Calculations on an AlB₂P₂As(1 0 0) slab (I-4m2) (thickness t = 6.9 Å) with HSE12 yield a computed smallest direct gap of 1.594 eV.
Calculations on the (1 0 0) facet of calcium yttrium silver sulfide (CaYAgS₃) (P2₁/m) (thickness t = 14.6 Å) with r²SCAN yield a computed smallest direct gap of 1.248 eV.
Calculations on a free-standing 2D crystal of ordered GaSe₀.₇₅S₀.₂₅ (Cm) (2 ML) with HSE06@PBE yield a computed smallest direct gap of 2.509 eV.
Calculations on a Pb₄Cd₂S₃Se₃(0 1 0) slab (C2/m) (thickness t = 12.4 Å) with DFT-LDA yield a computed smallest direct gap of 1.133 eV.
With N12-SX, we obtain for the (1 1 1) facet of barium osmium hydride (Ba₂OsH₆) (Fm-3m) (thickness t = 13.8 Å) a computed smallest direct gap of 1.914 eV.
With HSEsol, we obtain for a Ba₂N₂F(0 1 0) slab (C2/c) (thickness t = 8.2 Å) a computed smallest direct gap of 0.683 eV.
Calculations on the (11-20) facet of KLaS₂ (potassium lanthanum sulfide) (R-3m) (thickness t = 10.6 Å) with r2SCAN+D3(BJ)-ATM yield a computed smallest direct gap of 2.538 eV.
Calculations on the (11-20) facet of cesium lead bismuth chloride (CsPbBiCl₆) (P312) (thickness t = 3.7 Å) with HSE yield a computed smallest direct gap of 3.966 eV.
Calculations on cesium vanadium chloride (CsVCl₆) (F-43m) with GW (G₀W₀@r2SCAN) yield a computed smallest direct gap of 3.598 eV.
With HSE06+D3, we obtain for ZrSn₂S₅Se (Cm) a computed smallest direct gap of 1.585 eV.
With GGA-PBEsol, we obtain for silver zinc aluminum selenide (AgZn₂AlSe₄) (I-42m) a computed smallest direct gap of 1.044 eV.
With BLYP, we obtain for rubidium sodium iridium chloride (Rb₂NaIrCl₆) (P-3m1) a computed smallest direct gap of 2.158 eV.
Calculations on the (11-20) surface of Mg2CdZnO4 (P3m1) (6.7 Å film) with GGA-PBEsol yield a computed smallest direct gap of 1.631 eV.
Experimentally, PbSe0.5Te0.5 (alloy, Fm-3m) has a band gap of 0.3 eV (300 K, optical gap). With HSE, we obtain for ordered PbSe₀.₅Te₀.₅ (R3m) a computed smallest direct gap of 1.790 eV.
Calculations on a Mg₂Pb₃S₃Se₂(11-20) slab (R3m) (thickness t = 8.1 Å) with TASK (remark: doubtful: the cells may differ in a second way, such as a distortion that only some of them made, so their differences needn't come from the stated change) yield a computed smallest direct gap of 3.039 eV.
Calculations on the (1 0 0) facet of cesium copper gold bromide (Cs₂CuAuBr₆) (I4/mmm) (thickness t = 3.8 Å) with HISS+SOC yield a computed smallest direct gap of 2.020 eV.
With HSE, we obtain for a BaCuBSe₃(0 0 1) slab (C2/m) (thickness t = 14.1 Å) a computed smallest direct gap of 1.831 eV.
When bulk InP (zincblende, F-43m) is measured, the band gap is 1.42 eV (direct). Calculations on the (1 1 0) facet of InP (indium phosphide) (thickness t = 10.4 Å) with HSE12s yield a computed smallest direct gap of 1.840 eV.
With HSE, we obtain for YSO (Cmce) a computed smallest direct gap of 3.094 eV.
With GW (G₀W₀@r2SCAN), we obtain for the (11-20) surface of NaRhS2 (P-3m1) (7.2 Å film) a computed smallest direct gap of 1.482 eV.
Calculations on an ordered AlP₀.₅Sb₀.₅(11-20) slab (R3m) (thickness t = 6.2 Å) with HSEsol yield a computed smallest direct gap of 0.599 eV.
With LDA (VWN), we obtain for a free-standing 2D crystal of PtS₂ (platinum disulfide) (P6₃mc) (4 ML) a computed smallest direct gap of 1.054 eV.
With BEEF-vdW, we obtain for an orthorhombic beryllium silicon nitride(1 0 0) slab (thickness t = 10.0 Å) a computed smallest direct gap of 2.548 eV.
Calculations on SbAsO₃ (P2₁/c) with HSE06+D3 yield a computed smallest direct gap of 4.727 eV.